- In2 N1 Sb1 in Cm, uniaxial strain ε = -3.6% along [100]: PET-MAD-S 1.6 (machine-learned potential) atomic volume 23.0 Å3/atom
- Al5Ga3N8 in P-4, -1.2% biaxial strain in the (100) plane: DFT (PBE) atomic volume 10.9 Å3/atom
- Cd3 S1 Se1 Te1 in P3m1: r2SCAN meta-GGA atomic volume 29.5 Å3/atom
- Ta2NbN3 in P-6m2: DFT (PBEsol) atomic volume 10.7 Å3/atom
- Cd1 Mg1 Se4 Zn2 in Pm, (001) plane strained biaxially by -0.8%: PET-MAD-S 1.6+D3(BJ) (machine-learned potential) atomic volume 24.4 Å3/atom
- Re1 S1 Te1 in P63mc: PBE+D3(BJ) atomic volume 19.8 Å3/atom; vs experiment: Re1 S1 Te1 (F-43m): volume = 21.11 Å³/atom (296 K, diffraction)
- Al1 Sc2 in P63/mmc: PET-MAD-S 1.6 (machine-learned potential) atomic volume 21.3 Å3/atom
- As1 Ga1 in P63/mmc: GFN1-xTB (tight binding) atomic volume 19.8 Å3/atom; vs experiment: As1 Ga1 (F-43m): volume = 22.59 Å³/atom (diffraction)
- Ga1 Mg2 Tl1 in F-43m: DFT (PBE) atomic volume 23.4 Å3/atom
- Ge1 La2 O7 Si1 in Cm: DFT (PBEsol) atomic volume 15.1 Å3/atom
- S6 Sn1 Ta1 Ti1 in P3m1, under 4 GPa pressure: PBE+D3(BJ) atomic volume 18.3 Å3/atom
- Ge5 Si1 in I-4m2: r2SCAN meta-GGA atomic volume 22.4 Å3/atom
- Mn7 O12 Y1 in Im-3: PBE+U atomic volume 10.7 Å3/atom
- Ge2 Hf1 O8 Ti1 in Pmm2, uniaxial strain ε = +3% along [010]: PBE+D3(BJ) atomic volume 11.4 Å3/atom
- C1 Hf2 N2 Zr1 in I4mm: DFT (PBEsol) atomic volume 11.8 Å3/atom
- rock-salt RbF, (110) plane strained biaxially by -3%: RPBE+D3 atomic volume 24.6 Å3/atom; vs experiment: unstrained RbF (Fm-3m): volume = 22.43 Å³/atom (diffraction)